Simulation summary

[r2SCAN+rVV10] MoSSe (P6_3mc): calculated VBM–CBM gap = 0.77 eV; vs expt.: MoSSe (Janus 1H monolayer, P3m1): optical gap = 1.75 eV (monolayer, 77 K, photoluminescence)
[LDA+U] CdCl2-type NiCl2 (R-3m), sheet, 1 layer: net magnetization = 0.67 μB per atom
[rev-vdW-DF2] MgPbO2 (P4mm), free-standing 2D crystal, 2 layers (remark: doubtful): VBM depth below vacuum = 4.36 eV
[MACE-MPA-0 (machine-learned potential)] ordered In1.5Ga0.5S3 (R3), Ge_In center (site 3 of 3), 1 in 9: substitutional energy = 1.06 eV
[r2SCAN+rVV10] WMoS2Te2 (P3m1), As substituting for S (next to 3 Mo), 1 in 8: calculated maximum gap around the Fermi energy = 0.217 eV, calculated E_LUMO − E_HOMO = 0.000 eV
[r2SCAN] Ge3Si3N8 (P-6), neutral Si-on-N antisite (next to 2 Ge and 1 Si), 28-atom cell, from the pure elements: defect formation energy = 6.45 eV
[PW91] VPt3Se8 (P-3m1): N(E) within ~0.4 eV of E_F = 0.391 states/eV per atom, near-E_F spin polarization = 41.35 %
[LDA] AgAuF4 (I4/mcm), Zn_Ag center, 1 in 4 (remark: doubtful): substitutional energy = -2.01 eV
[MACE-MPA-0 (machine-learned potential)] (1 0 0)-oriented MoFeAl surface (I4mm), 5.7 Å film: surface energy γ = 2.46 J m⁻²
[optB88-vdW] ordered SnSi1.5Ge0.5C2 (Cm), C_Si (q = 0) center (next to 4 C), 30-atom cell: N(E) within ~0.4 eV of E_F = 0.100 states/eV per atom
[PBEsol] ScBN2 (Pmn21) (remark: doubtful): ε(0) = 21.4
[LDA] Al2Ru (Fm-3m), (311) surface, 12.2 Å film: E_vac − E_F = 4.34 eV
[PBEsol] metacinnabar (HgS), (1 1 0) surface, 14.6 Å film: calculated minimum direct band gap = 0.267 eV; vs expt.: HgS (F-43m): optical gap = 0.54 eV (film, absorption edge from transmission and reflection)
[PBE+D3] (10-10)-oriented hcp Cd surface, 7.6 Å film (remark: doubtful): surface energy γ = 0.63 J m⁻²; vs expt.: Cd (phase not stated): mean surface energy = 0.675 J/m² (563 to 573 K)
[PBE+rVV10L] NbWS4 (Cm), free-standing 2D crystal, 2 layers: N(E) within ~0.2 eV of E_F = 0.463 states/eV per atom
[PBEsol] Ba2SnTiO6 (Fm-3m), In_Ti center, 1 in 4: lattice parameter a = 8.188 Å, doped-site bond distance d_avg, averaged over the 6 nearest neighbours = 2.107 Å, lattice volume change on a per-atom basis = 2.679 %